Ta2Ga in P6_3/mmc by MACE-MPA-0 (machine-learned potential) (remark: without LO-TO splitting) => top zone-centre optical mode 216 cm^-1
WS2 in P63/mmc by DFT (LDA) => volume per atom 17.1 Å³/atom [experiment: volume = 17.68 Å³/atom (diffraction)]
SnSb2Te4, free-standing 2D crystal, strained +1.2% along both in-plane axes by DFT-PBEsol => E_vac − E_CBM 4.58 eV
CeO (cerium monoxide) in R3m by DFT-PBEsol (remark: not the ground state) => lattice parameter a 3.815 angstrom, unit-cell edge length c 18.72 angstrom, mass per unit volume 6.590 g cm⁻³, average nearest-neighbor distance ⟨d_NN⟩ 2.304 angstrom, shortest Ce–neighbor distance in the first coordination shell 2.251 angstrom, distance from Ce to its farthest first-shell neighbor 2.535 angstrom [experiment: CeO (Fm-3m): density = 7.9 g/cm³]